pyrite-type MgO2 (110), 3.4-Å-thick slab | hybrid DFT (HSE06) | calculated band gap 5.05 eV; vs experiment: MgO2 (Pa-3): optical gap 4.41 eV (nanostructure, UV-Vis absorption)
AsSb2P3 in Cm | HSE06+D3(BJ) | calculated band gap 0.54 eV